Compound & Symmetry & Case & Method & Remark & Result & experiment \\
\hline
CdCl$_2$ & - & 2D form & WC & - & computed minimum direct band gap 4.008 eV & - \\
HfGeO$_4$ & Cmmm & +2% equibiaxial strain in (001), other strain components zero & DFT-LDA & - & orientationally averaged effective hole mass (harmonic average) 1.710 m0; E$_{strain}$ 12.70 meV/atom; average in-plane stress (tensile positive) 9.518 GPa & - \\
rock-salt AgCl & Fm$\bar{3}$m & +2.4% equibiaxial strain in (111), other strain components zero & B3LYP & - & computed bandgap 2.71 eV & unstrained AgCl (NaCl-type, Fm-3m): band gap 3.25 eV (single crystal, indirect, optical absorption) \\
V$_3$FeO$_6$F$_2$ & Amm2 & - & PBE+U & - & magnetic moment 0.75 μ_B/atom & - \\
Zr$_3$CN$_2$ & C2/m & under +3.6% shear between [001] and [010] & r2SCAN+D3(BJ) & - & mean density of states in a window of roughly ±0.4 eV centred on E$_F$ 0.278 states/eV per atom & - \\
ZrMg$_2$O$_4$ & Imma & - & DFT-LDA & - & cell volume per atom 11.6 Å^3/atom & - \\
MoTe$_2$ & - & 2D form, strained +1% along both in-plane axes & HSE06 hybrid DFT & - & VBM depth below vacuum 5.26 eV & - \\
Ni$_2$Co$_5$Fe$_9$ & P4/mmm & [100] axis strained uniaxially by -3.6% & GGA-PBEsol & - & c-axis length 5.741 Å; theoretical density 8.685 g/cm³; avg. NN distance r$_{NN}$ 2.420 Å; shortest Fe–X distance (X in the first shell) 2.416 Å; longest Fe–X distance (X = first-shell neighbor) 2.430 Å; average transverse strain 1.452 % & - \\
Ga$_2$PAs & P3m1 & +0.8% (0001) biaxial strain & GFN1-xTB (tight binding) & - & lowest optical phonon frequency at Γ (imaginary shown as negative) 58.86 1/cm & - \\
ZrBe$_5$ & P6/mmm & - & GGA-PBEsol & - & mean density of states in a window of roughly ±0.2 eV centred on E$_F$ 0.254 states/eV per atom; direction-averaged Drude plasma frequency 3.437 eV; in-plane Drude plasma frequency 3.392 eV; bare c-axis plasma frequency ω$_p$,c 3.525 eV; product of resistivity and electron mean free path, averaged over directions 19.75 10⁻¹⁶ Ω m²; ρλ figure of merit for basal-plane transport 20.13 10⁻¹⁶ Ω m² & - \\
RbCuO & I4/mmm & started as I4/mmm & r2SCAN meta-GGA & - & a-axis length 9.495 Å; c-axis length 5.824 Å; theoretical density 4.175 g/cm³; avg. NN distance r$_{NN}$ 2.167 Å; minimum distance from Cu to any other atom 1.827 Å & a = 9.541, c = 5.812 Å (diffraction) \\
Ni$_2$PtPd & P4mm & in the CoPtNi$_2$ lattice & WC & - & magnetic moment 0.46 μ_B/atom & - \\
Ni$_3$PdGe$_2$Si$_2$ & Pm & +0.8% (100) biaxial strain & DFT-LDA & - & mean density of states in a window of roughly ±0.2 eV centred on E$_F$ 0.280 states/eV per atom; average in-plane stress (tensile positive) 1.833 GPa & - \\
Zn$_2$CdPtSc$_2$ & Amm2 & under +1.2% shear between [100] and [010] & GGA-PBEsol & - & mean density of states in a window of roughly ±0.4 eV centred on E$_F$ 0.746 states/eV per atom; E$_{strain}$ 0.368 meV/atom; shear stress component 0.599 GPa & - \\
Ag2Cu2PF & P4mm & at 10 GPa & DFT-LDA & - & mean density of states in a window of roughly ±0.2 eV centred on E$_F$ 0.238 states/eV per atom & - \\
In$_2$PAs & Cm & +0.8% (001) biaxial strain & GFN1-xTB (tight binding) & - & E$_{strain}$ 1.064 meV/atom; average in-plane stress (tensile positive) 0.776 GPa & - \\
LuCrO3 & Pnma & at 6 GPa & PBE0 & not the ground state & computed bandgap 5.04 eV & - \\
Al$_4$NiCu$_2$Ir & Pmm2 & - & r2SCAN meta-GGA & - & mean density of states in a window of roughly ±0.2 eV centred on E$_F$ 0.296 states/eV per atom & - \\
AgCsO & I4/mmm & I4/mmm before relaxation & mBJ & - & computed minimum direct band gap 2.592 eV & - \\
SnAl$_2$SrO$_6$ & Imm2 & - & GGA-PBE & - & theoretical density 5.455 g/cm³; avg. NN distance r$_{NN}$ 1.968 Å; a-axis length 5.478 Å; unit-cell parameter b 7.576 Å; c-axis length 5.227 Å; mean bond length between the Sn site and its 5 nearest neighbours 2.117 Å & - \\
ZnSnSSe & - & 2D form, in the SnCdSSe lattice & GGA-PBE & doubtful & CBM depth below vacuum 4.27 eV & - \\
V$_2$NiK$_3$O$_8$ & P$\bar{3}$m1 & - & r2SCAN meta-GGA & - & computed E$_g$ sampled on the k-grid (possibly larger than the full-zone gap, set to 0 when less than 0.1 eV) 0.00 eV & - \\
MnCs$_6$Ge$_2$O$_8$ & P$\bar{1}$ & - & r2SCAN meta-GGA & - & maximum local spin moment 4.450 μB & - \\
Fe$_3$Si & Pm$\bar{3}$m & - & vdW-DF-C09 & - & magnetic moment 1.52 μ_B/atom & Fe3Si (D0_3, Fm-3m): saturation moment per atom 1.27 μB (6.5 K, bulk, prepared at 800 C) \\
RbGeBrI$_2$ & Cm & +3.6% strain along the [001] axis, no transverse cell relaxation & PET-OMat-S (machine-learned potential) & without LO-TO splitting & highest Γ-point phonon frequency 187 1/cm & - \\
ZrSe$_2$ & P2$_1$/c & - & GGA-PBEsol & - & lowest optical phonon frequency at Γ (imaginary shown as negative) 51.07 1/cm & - \\
ZnSiN$_2$ & R3m & - & mBJ & - & electron band mass 0.29 m0 & - \\
Zn$_2$Mg$_3$O$_5$ & R$\bar{3}$m & at 4 GPa & GGA-PBE & - & electron band mass 0.32 m0 & - \\
Ni$_2$CoFe & Pmmm & -1% (001) biaxial strain & EAM (force field) & - & cell volume per atom 11.0 Å^3/atom & - \\
LiNaI$_6$O$_{16}$ & P$\bar{4}$ & at 10 GPa & GGA-PBE & doubtful & orientationally averaged effective hole mass (harmonic average) 1.539 m0 & - \\
Hg8S5Se3 & P3m1 & - & PET-OMat-S (machine-learned potential) & - & cell volume per atom 28.4 Å^3/atom & - \\
CaF2-type NiSi$_2$ & - & - & DFT-LDA & - & a-axis length 5.355 Å; theoretical density 4.968 g/cm³; avg. NN distance r$_{NN}$ 2.319 Å & a = 5.406 Å (cubic), density 4.8 g/cm³ (300 K) \\